Simulation summary

crystal, space group, case, theory, remark, result, experimental value
Li3PSSe3, Cm, -, r2SCAN meta-GGA, -, lowest optical phonon frequency at Γ (imaginary shown as negative) 64.18 cm^-1, -
Ti2Ru3Sb2, "R3m, rhombohedral", -, PET-MAD-S 1.6 (machine-learned potential), without LO-TO splitting, highest optical phonon frequency at Γ 272 cm^-1, -
AlGaTe3, Cmc21, -, r²SCAN+rVV10, -, enthalpy of formation -0.42 eV/atom, -
Cd5Cu, "P-3m1, trigonal", -, r2SCAN meta-GGA, -, mass density 8.749 g/cm³; average nearest-neighbour interatomic distance 2.910 Å; unit cell dimension a 3.105 Å; unit-cell parameter c 14.22 Å; average distance from the Cd site to its 12 nearest neighbors 3.066 Å, -
PdAgN2, "R-3m, rhombohedral", -, HSE06 hybrid DFT, without LO-TO splitting, highest optical phonon frequency at Γ 671 cm^-1, -
CoNiAgIr, "Pmm2, orthorhombic", "ε_[010] = -0.5%, uniaxial", MS-PBEl, -, average volume per atom 13.6 Å3/atom, -
B2AsP, "P3m1, trigonal", 3/3 superlattice, HSE06 hybrid DFT, -, computed energy band gap 1.52 eV, -
In5As4Sb, I-4m2, -, DFT (PBEsol), -, enthalpy of formation -0.16 eV/atom, -
CdSb2, "P-3m1, trigonal", -, DFT (PBEsol), without LO-TO splitting, highest optical phonon frequency at Γ 136 cm^-1, -
Sr2GaSbO6, "I4/m, tetragonal", -, r²SCAN+D3(BJ), -, static dielectric constant ε0 16.8, Sr2GaSbO6 (tetragonal): static permittivity 12.7 (at 1 MHz)
VNO, "I4_1md, tetragonal", -, PET-OMAD-S (machine-learned potential), -, lowest optical phonon frequency at Γ (imaginary shown as negative) -256.7 cm^-1, -
Al2CN2O2, "P6_3/mmc, hexagonal", -, SevenNet-l3i5 (machine-learned potential), -, lowest optical phonon frequency at Γ (imaginary shown as negative) 32.18 cm^-1, -
CuYSe2, P3m1, -, r2SCAN meta-GGA, -, average volume per atom 27.2 Å3/atom, -
ZrTi, "P-3m1, trigonal", 2/2 superlattice, DFT (PBEsol), -, mass density 5.895 g/cm³; average nearest-neighbour interatomic distance 2.908 Å; unit cell dimension a 3.037 Å; unit-cell parameter c 9.812 Å; mean nearest-neighbour (NN) distance of titanium for a coordination number of 12 2.972 Å; mean nearest-neighbour (NN) distance of zirconium for a coordination number of 12 3.082 Å, -
Mg6NiPtPd4, I4/mmm, -1.6% uniaxial strain along [001], HSE06 hybrid DFT, -, "mean density of states in a window of roughly ±0.4 eV centred on EF 0.253 states/eV per atom; strain-induced change in total energy 1.040 meV/atom; uniaxial stress (+ tensile, − compressive) -1.167 GPa", -
BaAu2O4, "I4_1/a, tetragonal", "uniaxially strained by +2.4% along [001], zero transverse strain", WC, -, "strain-induced change in total energy 6.479 meV/atom; uniaxial stress (+ tensile, − compressive) 5.607 GPa", -
Ni5Ge, "P2/m, monoclinic", -, rev-vdW-DF2, doubtful, total magnetic moment per atom 0.15 μB per atom, -
Ba2ZrTiO6, "Fm-3m, cubic", "ε_[111] = +0.75%, uniaxial", r²SCAN0+SOC, -, computed energy band gap 4.89 eV, "unstrained Ba2ZrTiO6 (alloy, Pm-3m): band gap 3.3 eV (diffuse reflectance)"
RuAuZnSn, "F-43m, cubic", -, r²SCAN+SOC, -, average volume per atom 16.3 Å3/atom, -
TaPd2P2, "P-3m1, trigonal", -, DFT-LDA, -, mean density of states in a window of roughly ±0.2 eV centred on EF 0.465 states/eV per atom, -
SrBi2O6, "P-31m, trigonal", biaxially strained by +1.5% in the (10-10) plane, DFT (PBEsol), without LO-TO splitting, highest optical phonon frequency at Γ 552 cm^-1, -
HfNb2Se6, P-31m, -, SCAN+rVV10, -, computed energy band gap 0.00 eV, -
Ba2SrCa7Mg2, "I4mm, tetragonal", -, DFT (PBEsol), -, computed energy band gap 0.00 eV, -
stannite-type Cu2ZnGeSe4, -, -, r2SCAN meta-GGA, -, average volume per atom 21.8 Å3/atom, volume 21.73 Å³/atom (diffraction)